Calculated properties

formula  symmetry  functional  remark  calculated band-gap energy [eV]  experimental value
Pb2CdF6  P-3m1, trigonal  hybrid DFT (HSE06)  -  5.0  -
NaSrLaBr6  P3, trigonal  hybrid DFT (HSE06)  -  5.1  -
MgGa4  Cmmm, orthorhombic  DFT-PBE  -  0.0  -
RbLiHfF6  Cmcm, orthorhombic  DFT (r2SCAN)  -  8.1  -
LiSi  I41/a  hybrid DFT (HSE06)  -  0.2  -
EuTaO4 (europium tantalate)  I4_1/a, tetragonal  DFT (r2SCAN)  -  0.8  -
thiospinel Ni2CoS4  Fd-3m  DFT (r2SCAN)  -  0.0  band gap 0 eV (spinel, metallic, no gap)
Na2ZrSnS4  Cmmm, orthorhombic  hybrid DFT (HSE06)  -  1.1  -
Li3TlO2  P21/m  r2SCANh  -  1.7  -
ScRu2  Fd-3m, cubic  DFT-PBE  -  0.0  ScRu2 (C14, P63/mmc): band gap 0 eV (a metal, no gap)
Pb3S2I2  C2/m, monoclinic  hybrid DFT (HSE06)  -  1.9  -
Sr2NH (strontium nitride hydride)  R-3m, rhombohedral  DFT-PBE  -  1.8  -
SmMg3Rh2Hg2  P4/mmm, tetragonal  DFT (r2SCAN)  4f levels left out  0.0  -
Cu2ZnGeTe4  I-42m, tetragonal  DFT (r2SCAN)  -  0.0  -
BaCd2As2  I4/mmm, tetragonal  hybrid DFT (HSE06)  -  0.4  BaCd2As2 (P-3m1): band gap 0.73 eV (powder, photoluminescence)
Ag2NiCl6  C2/m, monoclinic  r2SCAN+rVV10  -  0.3  -